| Crystal | Space group | System | Method | Remark | Result | expt. |
|---|---|---|---|---|---|---|
| Ga2Si4O11 | P-1, triclinic | - | rVV10 | doubtful | harmonic mean of the directional hole effective masses 5.137 m_e | - |
| Ga2CuPt | I-4m2, tetragonal | - | DFT (r2SCAN) | - | computed band gap 0.00 eV | - |
| SnMoO4 | P2_13, cubic | (001)-plane biaxial strain: +1.5% | DFT (r2SCAN) | - | total (electronic + ionic) dielectric constant 16.2 | - |
| tin carbide | P3m1, trigonal | (0001)-plane biaxial strain: +1.6% | DFT (PBEsol) | - | wavenumber of the lowest-lying optical phonon at the Brillouin zone centre (negative if imaginary) 36.90 cm⁻¹ | - |
| MgCuZn | Pm | - | HISS | - | computed band gap 0.00 eV | - |
| RuMo3Nb4 | Pmmm, orthorhombic | - | DFT (PBEsol) | - | volume per atom 16.1 Å³/atom | - |
| In2NaSbTe2 | I-4m2, tetragonal | - | DFT (PBEsol) | - | bulk modulus K 28 GPa | - |
| GaScIn2N4 | Cm | -2% biaxial strain in the (100) plane | hybrid DFT (HSE06) | - | computed band gap 2.38 eV | - |
| defect chalcopyrite cadmium aluminum selenide | I-4, tetragonal | fixed MgAl2Se4 cell | GW (G0W0 from r²SCAN) | - | computed band gap 3.64 eV | unstrained CdAl2Se4 (I-4): band gap = 3.08 eV (13 K, optical energy gap) |
| zirconium(IV) nitride | R-3m, rhombohedral | (0001)-plane biaxial strain: -0.8% | GW (G0W0 from HSE06) | - | computed band gap 1.63 eV | unstrained Zr3N4 (cubic (c-Zr3N4), I-43d): band gap = 1.6 eV |
| AlSr2O3H | I4mm, tetragonal | (110)-plane biaxial strain: +1.5% | HISS+SOC | - | computed smallest direct gap 6.585 eV | - |
| CdNaP | P6_3/mmc, hexagonal | - | DFT (PBEsol) | without LO-TO splitting | maximum zone-center phonon frequency (no LO-TO splitting) 287 cm⁻¹ | - |
| Li2RbBN2 | I4/mmm, tetragonal | - | DFT (r2SCAN) | - | average lattice thermal conductivity at room temperature 3.165 W m-1 K-1; phonon thermal conductivity perpendicular to the c-axis at room temperature 3.681 W m-1 K-1; mean phonon thermal conductivity κph at room temperature, excluding phonon-isotope scattering 3.192 W m-1 K-1 | - |
| 10H-silicon carbide | P3m1, trigonal | external pressure of 12 GPa | DFT (r2SCAN) | - | unit-cell parameter a 3.029 Å; cell parameter along the c axis 24.78 Å; density 3.381 g cm⁻³; mean nearest-neighbour (NN) spacing 1.855 Å; shortest bond length from Si to its first coordination sphere 1.854 Å; longest center-to-vertex distance in the Si coordination polyhedron 1.863 Å | SiC (10H, P3m1) at ambient pressure: a = 3.08, c = 25.18 Å; SiC (phase not stated) at ambient pressure: density = 3.2 g/cm³ (fibre) |
| Na2KP | R3m, rhombohedral | - | DFT (PBEsol) | without LO-TO splitting | maximum zone-center phonon frequency (no LO-TO splitting) 236 cm⁻¹ | - |
| Ti2BiLiO6 | Pmm2, orthorhombic | - | DFT (PBEsol) | - | Debye characteristic temperature from elastic data 355.1 K | - |
| Al2In2N3P | Cm, monoclinic | uniaxial strain ∥ [001]: +0.5% | DFT (PBEsol) | without LO-TO splitting | maximum zone-center phonon frequency (no LO-TO splitting) 669 cm⁻¹ | - |
| MoInO4F | C2/m, monoclinic | - | DD-RSH-CAM | - | computed smallest direct gap 7.867 eV | - |
| CdPd7 | Fm-3m, cubic | - | PET-MAD-S 1.6 (machine-learned potential) | - | shear modulus (VRH average) 44.27 GPa; isotropic Young's modulus in the Voigt–Reuss–Hill (VRH) scheme 121.5 GPa; elastic constant C11 191.9 GPa; elastic constant C12 142.6 GPa; elastic constant C44 65.46 GPa; Poisson's ratio νH in the Hill approximation 0.373 | - |
| ordered Zr0.25Ti0.75N | I4/mmm, tetragonal | - | SG4 | doubtful: it includes the strain energy of another functional's geometry | formation enthalpy -1.81 eV per atom | - |
| SnBePAs | Cc, monoclinic | - | hybrid DFT (HSE06) | - | average distance d_avg from Be to the 4 nearest atoms 2.232 Å | - |
| Sn2KCsO3 | C2, monoclinic | - | DFT (r2SCAN) | - | volume per atom 24.0 Å³/atom | - |
| KNS3 | R3m, rhombohedral | - | SOGGA | - | volume per atom 22.0 Å³/atom | - |
| lutetium pyrosilicate | C2/m, monoclinic | external pressure of 16 GPa | DFT (r2SCAN) | without LO-TO splitting | maximum zone-center phonon frequency (no LO-TO splitting) 1153 cm⁻¹ | - |
| CdCu2SiSSe3 | Cm, monoclinic | - | hybrid DFT (HSE06) | - | computed band gap 1.69 eV | - |
| InAuSb | P3m1, trigonal | - | DFT (LDA) | - | computed band gap 0.00 eV | - |
| In2Ba3O6 | I4/mmm, tetragonal | uniaxial strain ∥ [110]: +1% | DFT (r2SCAN) | - | wavenumber of the lowest-lying optical phonon at the Brillouin zone centre (negative if imaginary) 57.44 cm⁻¹; ⟨ε∞⟩ 4.262; mean long-wavelength refractive index 2.064 | - |
| GaSb | R-3m | - | PET-OMAD-S (machine-learned potential) | - | shear modulus (VRH average) 23.37 GPa; isotropic Young's modulus in the Voigt–Reuss–Hill (VRH) scheme 60.01 GPa; energy relative to zinc blende 72.49 meV/atom; Poisson's ratio νH in the Hill approximation 0.284; Vickers hardness HV from an empirical formula 3.529 GPa; polycrystalline longitudinal sound velocity 3.743 km s⁻¹ | GaSb (F-43m): shear modulus = 34 GPa (polycrystal, 298 K), Young's modulus = 85 GPa (polycrystal, 298 K), longitudinal speed of sound = 4.26 km/s (298 K); GaSb (sphalerite, F-43m): Poisson's ratio = 0.3, Knoop hardness = 4.48 GPa (varies by 0.27 GPa with indenter orientation) |
| AlBP2 | P3m1, trigonal | external pressure of 1.5 GPa | HSE12 | - | volume per atom 15.5 Å³/atom | - |
| lutetium hafnate | C2/m, monoclinic | - | DFT (PBEsol) | - | formation enthalpy -3.48 eV per atom | - |
| Zn3Mg2SSe4 | R3m, rhombohedral | - | SevenNet-0 (machine-learned potential) | - | volume per atom 24.2 Å³/atom | - |
| Ta2Co | I4/mcm | - | r²SCAN+SOC | - | density of states within about 0.2 eV of the Fermi energy 0.830 states/eV per atom | - |